Volume: theory against experiment

K3NdAs2S8 (C2/c)
- calculated, r2SCAN+rVV10: 27.18 Å³/atom
- lab: 27.57 Å³/atom (180 K, diffraction)

AuCu3-type UGe3 (Pm-3m)
- calculated, DFT (r2SCAN): 18.97 Å³/atom
- calculated, DFT-PBE: 18.56 Å³/atom
- calculated, r2SCAN+rVV10: 18.67 Å³/atom
- lab: 18.60 Å³/atom (diffraction)

PrMgPt (P-62m)
- calculated, DFT (r2SCAN): 22.94 Å³/atom
- lab: 22.48 Å³/atom (diffraction)

C3H12BN (P21/c)
- calculated, r2SCAN+rVV10: 7.92 Å³/atom
- lab: 8.49 Å³/atom (93 K, diffraction)

Sn15Os3O14 (Cm)
- calculated, DFT (r2SCAN): 17.12 Å³/atom
- lab: 16.86 Å³/atom (293 K, diffraction)

Tl2HfSe3 (P21/m)
- calculated, DFT-PBEsol: 27.13 Å³/atom
- calculated, hybrid DFT (HSE06): 29.4 Å³/atom
- calculated, DFT (r2SCAN): 28.72 Å³/atom
- lab: 27.78 Å³/atom (296 K, diffraction)

C6H6O7 (P212121)
- calculated, rVV10: 9.314 Å³/atom
- calculated, r2SCAN+rVV10: 9.05 Å³/atom
- calculated, r2SCAN+D3(BJ): 9.171 Å³/atom
- lab: 9.64 Å³/atom (292 K, diffraction)

Ce2SiO4Te (Pbcm)
- calculated, r2SCAN+U: 16.5 Å³/atom
- lab: 16.33 Å³/atom (153 K, diffraction)

Cu3VS4 (P-43m)
- calculated, optB88-vdW: 18.54 Å³/atom
- calculated, DFT (r2SCAN): 17.72 Å³/atom
- calculated, DFT-PBEsol: 17.29 Å³/atom
- lab: 19.59 Å³/atom (diffraction)

A15 Cr3Pt
- calculated, DFT-PBEsol: 12.3 Å³/atom
- calculated, hybrid DFT (HSE06): 12.19 Å³/atom
- calculated, DFT (LDA): 12.02 Å³/atom
- lab: 13.08 Å³/atom (diffraction)
- lab: 13.03 Å³/atom (diffraction)

SrB2O4 (Pbcn)
- calculated, DFT (r2SCAN): 12.29 Å³/atom
- calculated, DFT-PBEsol: 12.19 Å³/atom
- calculated, hybrid DFT (HSE06): 12.44 Å³/atom
- lab: 12.26 Å³/atom (293 K, diffraction)

K2PdP2 (Cmcm)
- calculated, hybrid DFT (HSE06): 26.78 Å³/atom
- calculated, r2SCAN+rVV10: 25.7 Å³/atom
- calculated, DFT-PBE: 27.21 Å³/atom
- lab: 26.05 Å³/atom (diffraction)

proustite (Ag3AsS3)
- calculated, DFT-PBEsol: 20.46 Å³/atom
- calculated, DFT (r2SCAN): 21.71 Å³/atom
- calculated, DFT (LDA): 19.28 Å³/atom
- lab: 21.03 Å³/atom (300 K, diffraction)
- lab: 20.98 Å³/atom (diffraction)

NaLiSi2O5·2H2O (C2/c)
- calculated, DFT (r2SCAN): 9.89 Å³/atom
- lab: 10.04 Å³/atom (diffraction)

PuNi3-type GdFe3 (R-3m)
- calculated, DFT-PBE: 15.39 Å³/atom
- calculated, DFT (r2SCAN): 15.96 Å³/atom
- lab: 15.70 Å³/atom (diffraction)

C10H11NO2 (P21)
- calculated, r2SCAN+rVV10: 8.61 Å³/atom
- lab: 9.42 Å³/atom (293 K, diffraction)
- lab: 9.69 Å³/atom (296 K, diffraction)